DFT results

According to LDA, the neutral point defect Tl<sub>i</sub> in PtTl<sub>2</sub> (I4/mcm) (supercell of 24 atoms) has a density of states within about 0.4 eV of the Fermi level of 0.434 states/eV per atom. According to PBEsol, Cd<sub>2</sub>AsCl (P3m1) (remark: without LO-TO splitting) has a highest zone-center phonon frequency of 214 cm-1. At the PBEsol level, In<sub>5</sub>GaAs<sub>2</sub>P<sub>4</sub> (P1) shows a density of 5.021 g/cm³, a mean distance to the nearest neighbour of 2.483 Å, a lattice constant a of 6.801 Å, a lattice constant b of 7.174 Å, a lattice constant c of 7.175 Å and a mean distance from Ga to its 4 nearest neighbours of 2.398 Å. As measured, Si3N4 (Fd-3m) has a formation enthalpy of -776 kJ/mol (powder, oxide melt drop solution calorimetry). According to r²SCAN, spinel trisilicon tetranitride has a formation energy of -1.16 eV/atom. At the HSE06@PBE level, the (010) surface of Ge3SSeTe (Cm) (5.9 Å film) shows a theoretical smallest direct gap of 1.132 eV. According to PBEsol+D3, a (11-20)-oriented surface of CuPt-ordered InGaAs<sub>2</sub> (8.4 Å thick film) (remark: doubtful: it includes the strain energy of another functional's geometry) has a surface energy of 0.70 J/m2. According to revPBE+D3(BJ), a (11-20)-oriented surface of LaLuCO (R3m) (3.6 Å thick film) has a theoretical smallest direct gap of 0.416 eV. At the PET-OMat-S (machine-learned potential) level, Cd<sub>3</sub>Hg<sub>2</sub>Se<sub>2</sub>Te<sub>3</sub> (R3m) shows a shear modulus (Hill average) of 13.89 GPa, a Young's modulus (Hill average) of 37.01 GPa, an elastic constant C11 of 59.45 GPa, an elastic constant C12 of 26.80 GPa, an elastic constant C13 of 24.14 GPa and an elastic constant C33 of 62.53 GPa. According to MS2, the point defect Cl<sub>O</sub> (site 3 of 4) in HfTi<sub>3</sub>O<sub>8</sub> (P2/m) (dopant: Cl, 12.5%) has a net spin moment of the cell of 1 μB and a largest spin moment on one atom of 0.359 μB. At the RPBE level, the neutral point defect Vac<sub>Sn</sub> in SnGe<sub>5</sub> (P3m1) (24-site supercell, μ_Ge at the Ge-rich limit) (remark: doubtful: it includes the strain energy of another functional's geometry) shows a formation energy of 1.65 eV. At the r2SCAN+D4 level, the point defect Si<sub>As</sub> (site 1 of 3) in Ga<sub>3</sub>AlAs<sub>3</sub>Sb (Pmm2) (1-in-12 replacement) (remark: doubtful: it includes the strain energy of another functional's geometry) shows a substitution energy of 1.66 eV. At the PBEsol level, the (100) surface of CdHfAs2O8 (I-4m2) (3.4 Å film) shows a surface energy of 0.69 J/m2.